DFT results

compound	symmetry	functional	bulk modulus K [GPa]	experiment
TiMo<sub>5</sub>Co<sub>4</sub>Si<sub>6</sub>	Amm2, No. 38	SevenNet-l3i5 (machine-learned potential)	205	-
ordered Al<sub>0.5</sub>Ga<sub>0.5</sub>As	P4/mmm, No. 123	DFT (LDA)	86	-
Cu3Au-type Cu<sub>3</sub>Pt	-	DFT-PBEsol	197	-
MnZnS2	P4/mmm	PET-OMat-S (machine-learned potential)	70	-
ordered W<sub>0.5</sub>Mo<sub>0.5</sub>S<sub>1.75</sub>Se<sub>0.25</sub>	P3m1, No. 156	SevenNet-0+D3(BJ) (machine-learned potential)	61	-
FeCoNi	P3m1, No. 156	EAM (force field)	156	FeCoNi (alloy, Fm-3m): bulk modulus = 177 GPa (from single-crystal sound velocities)
In<sub>2</sub>Te<sub>5</sub> (diindium pentatelluride)	I4/m, No. 87	PET-OMat-S (machine-learned potential)	15	-
Ti<sub>2</sub>PtPdSi<sub>2</sub>	Pmn2<sub>1</sub>, No. 31	DFT-PBE	178	-
bcc thallium	-	DFT-PBEsol	35	Tl (P63/mmc): bulk modulus = 36.4 GPa (isothermal)
Ta<sub>2</sub>Nb<sub>2</sub>CN<sub>3</sub>	Cmm2, No. 35	PET-OMAD-S (machine-learned potential)	298	-
WRuO<sub>4</sub>	Cmmm, No. 65	DFT-PBEsol	281	-
Ti<sub>3</sub>IrSi<sub>4</sub>	Pm, No. 6	PET-MAD-S 1.6 (machine-learned potential)	146	-
HfNb<sub>2</sub>Zr<sub>2</sub>N<sub>5</sub>	Cm, No. 8	SevenNet-0 (machine-learned potential)	289	-
villiaumite (sodium fluoride)	-	DFT-PBE	46	bulk modulus = 49 GPa (cubic, polycrystal, 293 K)
Fe3NiO4	Pm-3m	SevenNet-l3i5 (machine-learned potential)	138	-
galena (lead sulfide)	Fm-3m, No. 225	DFT-r2SCAN	57	bulk modulus = 58.6 GPa (295 K, Voigt-Reuss-Hill average of measured elastic constants)